Cd2GaIn3O8 [R-3m] by PBEsol -> volume 13 Å³ per atom
Al5P2As2Sb [Imm2] by PET-MAD-S 1.6 (machine-learned potential) -> volume 23 Å³ per atom
SnGe3 [P-4m2], +1% biaxial strain in the (100) plane by optB88-vdW -> volume 28 Å³ per atom
Y2NiSiS6 [P4/mmm] by MACE-MPA-0 (machine-learned potential) -> volume 19 Å³ per atom
MnFeAs [P4/nmm], +1% biaxial strain in the (001) plane by PET-OMat-S (machine-learned potential) -> volume 14 Å³ per atom [measured: unstrained MnFeAs (P4/nmm): volume = 14.00 Å³/atom (diffraction)]
PbRu2HfO6 [P4/mmm] by LDA -> volume 11 Å³ per atom
Sn2GeTe3 [P-3m1], +1% uniaxial strain along [0001] by PBEsol -> volume 29 Å³ per atom
quartz (silicon dioxide) [P3_121] by PBE+D3(BJ) -> volume 12 Å³ per atom [measured: volume = 12.56 Å³/atom (diffraction)]